Simulation summary

Sr2GdO4 [Pbam], at 300 K
functional: r2SCAN meta-GGA
lattice thermal conductivity along the a axis: 4.5 W/m·K
κL along b: 4.6 W/m·K
LTC along the c-axis: 7.1 W/m·K

alpha-PbO2-type GeO2, evaluated at temperature T = 300 K
functional: r2SCAN meta-GGA
lattice thermal conductivity along the a axis: 30 W/m·K
κL along b: 25 W/m·K
LTC along the c-axis: 31 W/m·K
lab value: GeO2 (P42/mnm): thermal conductivity 52.9 W/(m K) (film, 1100 nm, along c, 300 K, time-domain thermoreflectance)